HSE gives LiCuHgBr4 [I-4] a calculated band gap of 2.10 eV.

r²SCAN gives ordered Ta0.5Nb0.5N [I-4] a calculated band gap of 0.00 eV.

GGA-PBE gives Ac2Co17 [R-3m] a calculated band gap of 0.00 eV.

HSE predicts that Rb2Ac3AsS4 [R-3m] has a calculated band gap of 1.91 eV.

r2SCAN+rVV10 predicts that AgVO3 [I4_1md] has a calculated band gap of 2.01 eV.

HSE gives LiAlO2 [P63mc] a calculated band gap of 8.32 eV.

HSE gives KLaNb2O7 [Amm2] a calculated band gap of 3.04 eV.

HSE predicts that Pb2(BO3)Br [P321] has a calculated band gap of 4.28 eV. In the lab, it shows a band gap of 3.33 eV (UV absorption edge).

HSE predicts that Cs2Hg5Br2Cl10 [C2/m] has a calculated band gap of 3.25 eV.

GW (G0W0 from r2SCAN) predicts that NaInSe2 [R-3m] has a calculated band gap of 2.27 eV.

r2SCAN+U gives ZnMnGeO4 [Pnma] a calculated band gap of 1.77 eV.

HSE gives Li3Y3Sb4 [I-43d] a calculated band gap of 0.70 eV.

HSE predicts that LaSbTeO6 [P6_322] has a calculated band gap of 3.45 eV.

an optimally tuned hybrid with spin-orbit coupling gives Cs3V2O5F4 [P1] a calculated band gap of 6.04 eV.

r²SCAN predicts that skutterudite Co2Ge3Te3 [R-3] has a calculated band gap of 0.71 eV. Experimentally, Co2Ge3Te3 (R-3) has a band gap of 0.77 eV (n-type).

HSE gives BaLu2SnO6 [R3] a calculated band gap of 5.14 eV.

HSE gives Li2LuYO4 [P2_1] a calculated band gap of 5.69 eV.

HSE predicts that RbLa2AgSe4 [R-3m] has a calculated band gap of 2.81 eV.

HSE gives Rb4SnSeCl4 [C2/m] a calculated band gap of 2.42 eV.

HSE gives TlI [R3m] a calculated band gap of 2.38 eV. As measured, TlI (Cmcm) has a band gap of 2.8 eV.

r2SCAN+rVV10 predicts that Zr3MnN [Cmcm] has a calculated band gap of 0.00 eV.

HSE predicts that RbCa2InBr6 [Pmn2_1] has a calculated band gap of 4.25 eV.

r²SCAN predicts that MnInSb2 [I-42d] has a calculated band gap of 0.00 eV.

HSE predicts that HgSiH4 [P2_1/m] has a calculated band gap of 3.29 eV.